TlCdHg4Sr2 (space group R-3m, #166)
functional: PBE
volume: 28 Å3/atom

Zn3Mg2O5 (space group R-3m, #166), P = 6 GPa
functional: LDA
conduction-band effective mass: 0.30 mₑ

Cd2Sn2MgS5 (space group Imm2, #44), (010) in-plane biaxial strain of +1.6%, no out-of-plane cell relaxation
functional: PBEsol
mean nearest-neighbor separation: 2.728 Å
min. S–1NN distance: 2.614 Å
first-shell S bond distance (max.): 2.937 Å

chalcopyrite silver aluminum selenide, P = 1.5 GPa
functional: PBEsol
cell parameter a: 5.872 Å
c-axis length: 10.94 Å
volumetric mass density: 5.157 g/cm3
mean nearest-neighbor separation: 2.440 Å
avg. NN distance at the Al site (4 neighbors): 2.390 Å
observed: AgAlSe2 (I-42d) at ambient pressure: a = 5.968 Å; AgAlSe2 (chalcopyrite, I-42d) at ambient pressure: density 5.07 g/cm³ (X-ray)

GaCuF4 (space group Cmmm, #65), with the lattice vectors of CuInF4
functional: PBEsol
highest spin moment of any atom: 0.100 μ_B

Hg2WO4 (mercurous tungstate) (space group I4/mmm, #139)
functional: PBE
DOS near E_F (about ±0.2 eV): 0.341 states/eV per atom

Pt2SSe2Te (space group P3m1, #156)
functional: PBE+D3(BJ)
DOS near E_F (about ±0.2 eV): 0.528 states/eV per atom

NiPdGe2 (space group Pmc21, #26), -0.75% [010] uniaxial strain
functional: PBEsol
first-shell Ge bond distance (max.): 2.877 Å
mean strain normal to the load axis: 0.278 %

NaCl-type scandium monosulfide
functional: PBEsol
volumetric mass density: 3.738 g/cm3
mean nearest-neighbor separation: 2.577 Å
cell parameter a: 5.153 Å
avg. NN distance at the S site (6 neighbors): 2.577 Å
observed: density 3.66 g/cm³ (NaCl type, 298 K), a = 5.19 Å (NaCl type, 298 K)

SnSSe (space group P3m1, #156)
functional: PBEsol
calculated band gap E_g: 0.4 eV
observed: SnSSe (alloy, P-3m1): band gap 1.59 eV (nanostructure, diffuse reflectance)

In3Sb3SeTe8 (space group Cm), +0.8% biaxial strain in the (001) plane
functional: PBE+D3(BJ)
volume: 30 Å3/atom

In2AlGaSb3As (space group Cm)
functional: r²SCAN+D3(BJ)-ATM
directionally averaged hole effective mass (harmonic mean): 0.089 mₑ

SnSiO4 (space group Fmmm, #69)
functional: rigid-ion Morse (force field)
minimum optical phonon frequency ω_min at the Γ point (imaginary modes negative): -80.96 cm^-1

NbTaHfC3 (space group P3m1, #156), -3% [0001] uniaxial strain
functional: PBE
DOS near E_F (about ±0.2 eV): 0.264 states/eV per atom
elastic strain energy: 15.43 meV per atom
uniaxial stress (tension positive): -13.65 GPa

Heusler InMnNi2, (001) biaxial strain, ε = -2.4%
functional: PBE
volumetric mass density: 8.634 g/cm3
mean nearest-neighbor separation: 2.620 Å
min. In–1NN distance: 2.620 Å
first-shell In bond distance (max.): 2.620 Å
strain perpendicular to the (001) plane: 4.683 %

In2AlAsSb2 (space group Cm)
functional: PW91
remark: doubtful: the gap is so narrow that the bands may be crossed or inverted
calculated band gap E_g: 0.1 eV